Experimentally, Co2Hf (Fd-3m) has a = 6.918 Å (C15 Cu2Mg type).
Q: What does vdW-DF-cx give for cubic Laves phase Co2Hf?
A: The unit-cell edge length a is 6.777 Å.

Experimentally, MgCO3 (R-3c) has a volume of 9.31 Å³/atom (297 K, diffraction).
Task: estimate the PET-OMat (a learned potential that was trained on PBE), at its own relaxed structure and not DFT's result for calcite-type magnesium carbonate.
Answer: atomic volume 9.7 Å3/atom

In experiments on ZnTe (F-43m), the formation enthalpy is -28.5 kcal/mol, or -0.618 eV/atom (298 K).
Q: What does r²SCAN give for ZnTe (F-43m)?
A: The formation energy is -0.57 eV per atom.

Task: estimate the HSE06+D3 result for potassium lead chloride (KPb2Cl5) (P2_1/c) (remark: it relaxed far from the starting structure).
Answer: bulk modulus B0 28 GPa

Q: What does GGA-PBEsol give for rhombohedral neodymium aluminate?
A: The high-frequency dielectric constant is 4.61.

Task: estimate the HSE result for pyrochlore ytterbium titanate.
Answer: theoretical energy gap 4.14 eV

Task: estimate the r2SCAN0 result for Bi3O4Cl (C2/c) (on the r2SCAN structure).
Answer: theoretical smallest valence-to-conduction band separation at the same k-point 4.64 eV

As measured, Au2Er (I4/mmm) has a = 3.662, c = 8.92 Å (MoSi2 type).
Q: What does GGA-PBEsol give for Au2Er (I4/mmm)?
A: The unit-cell edge length a is 3.648 Å and the length of lattice vector c is 8.869 Å.

In the lab, Hg3K2S8Sn2 (Aea2) shows a = 19.563, b = 9.853, c = 8.467 Å (293 K, diffraction, on the paper's own axes).
Q: What does HSE give for Hg3K2S8Sn2 (Aea2)?
A: The unit-cell edge length a is 19.895 Å, the unit-cell parameter b is 9.970 Å and the length of lattice vector c is 8.823 Å.

Experimentally, AgBiP2S6 (P-1) has a volume of 21.67 Å³/atom (293 K, diffraction).
Q: What does revPBE+D3 give for AgBiP2S6 (P-1)?
A: The atomic volume is 20.4 Å3/atom.

As measured, NaIn(TeO3)2 (Pbca) has a volume of 14.96 Å³/atom (298 K, diffraction).
Task: estimate the PBE0 result for NaIn(TeO3)2 (Pbca).
Answer: atomic volume 15.2 Å3/atom

Task: estimate the vdW-DF2 result for europium oxysulfate (Eu2O2(SO4)) (C2/c).
Answer: formation energy -2.51 eV per atom